Compound	Symmetry	Case	Method	Remark	Result	experiment
Ru3CoAgAl4	Fmm2	+3.6% biaxial strain in the (001) plane	r²SCAN	-	computed band gap 0.0 eV	-
Sr2CoZnO2S2	P3m1, trigonal	-	HSE06	-	onset of strong absorption (10 per μm) 4.327 eV; reflectance at 589 nm 12.37 %; refractive index at 589 nm 2.085; extinction coefficient at 589 nm 0.000; refractive index at 193 nm 2.463; extinction coefficient at 193 nm 0.735	-
CaMn2O8	P-3m1, trigonal	-	DD-RSH-CAM	-	computed smallest direct gap 4.718 eV	-
BaFeSbO6	P312, trigonal	(10-11)-layered antiferromagnetic order	HSE06	-	largest spin moment on one atom 2.861 μB	-
Au4B	R-3m, rhombohedral	-	SCAN	-	density of states within about 0.2 eV of the Fermi level 0.324 states/eV per atom	-
CsBaP	P4/nmm, tetragonal	-	mBEEF	-	volume 44 Å³/atom	-
BiV2F9	P321	-	PET-OMat-S (machine-learned potential)	doubtful: it relaxed to a cell whose proportions differ from the given one's by over 8%	lowest optical phonon at the zone centre (negative if imaginary) 56.05 cm⁻¹	-
Mn2Ag	I4/mmm, tetragonal	-	MACE-MPA-0 (machine-learned potential)	not the ground state	shear modulus (Hill average) 33.87 GPa; Young's modulus (Hill average) 88.95 GPa; elastic constant C11 149.8 GPa; elastic constant C12 36.49 GPa; elastic constant C13 73.89 GPa; elastic constant C33 76.04 GPa	-
AlTa2W5	Pm, monoclinic	-	r2SCAN+SOC	doubtful: it includes the strain energy of another functional's geometry	energy of formation 0.0 eV/atom	-
Au4Zn2Al	I4/mmm, tetragonal	ε_biax = +1.6% in the (001) plane	SCAN+rVV10	-	density of states within about 0.2 eV of the Fermi level 0.287 states/eV per atom	-
Sc4IrCu3	I4/mmm, tetragonal	ordered, space group I4/mmm, 50% unlike pairs	PET-MAD-S 1.6 (machine-learned potential)	-	bulk modulus 95 GPa	-
Hf2MoCd	P4/mmm, tetragonal	-	r²SCAN	-	density 11.89 g/cm³; mean distance to the nearest neighbour 2.897 Å; lattice constant a 3.397 Å; lattice constant c 6.845 Å; mean distance from the Cd site to its 14 nearest neighbours 3.212 Å	-
Sr2AuGa	R3m, rhombohedral	-	PET-OMat-S (machine-learned potential)	-	shear modulus (Hill average) 9.46 GPa; Young's modulus (Hill average) 23.15 GPa; elastic constant C11 51.50 GPa; elastic constant C12 24.52 GPa; elastic constant C13 4.30 GPa; elastic constant C33 8.61 GPa	-
ScInTeS5	P1, triclinic	-	MACE-MPA-0 (machine-learned potential)	-	bulk modulus 11 GPa	-
C6H4BCl3N2Te	C2/m, monoclinic	-	rVV10	doubtful	hole mass (harmonic mean over directions) 1.535 m_e	-
Zr2Al2C3	C2/m, monoclinic	-	PBEsol	-	density of states within about 0.2 eV of the Fermi level 0.324 states/eV per atom	-
LiZnAs	P63mc	-	PBEsol	-	energy of formation -0.5 eV/atom	-
Cu3SbS4	P-43m	-2% biaxial strain in the (110) plane	SevenNet-l3i5 (machine-learned potential)	-	energy relative to the unstrained cell 2.638 meV/atom; mean in-plane stress, positive in tension -1.017 GPa	-
dolomite-type MgCdC2O6	R-3, rhombohedral	uniaxial strain ε = -1.5% along [11-20]	PBEsol	doubtful	mean electron mass 0.95 m_e	-
PbCd2SSe2	Cm, monoclinic	fixed HgCd2SSe2 cell	PBEsol	-	hole mass (harmonic mean over directions) 0.838 m_e	-
lithium niobite (LiNbO2)	-	uniaxial strain ε = +3% along [1-100]	HSE06	-	mean electron mass 1.16 m_e	-
TiSi2-type RuAl2	-	ε_biax = +1% in the (001) plane	PBEsol	doubtful: the gap is so narrow that the bands may be crossed or inverted	computed band gap 0.1 eV	unstrained RuAl2 (Fddd): band gap 0.3 eV (polycrystal, 95% dense, Arrhenius fit of resistivity above 500 K)
MnFe14Si	Cmmm, orthorhombic	+2.25% strain along [100], no Poisson relaxation	SOGGA	-	density of states within about 0.4 eV of the Fermi level 1.018 states/eV per atom; spin polarisation near the Fermi level 25.31 %; largest spin moment on one atom 2.302 μB	-
MgSc2Fe	P4/mmm, tetragonal	ε_biax = -1% in the (001) plane	HSE06	-	lowest optical phonon at the zone centre (negative if imaginary) 163.8 cm⁻¹	-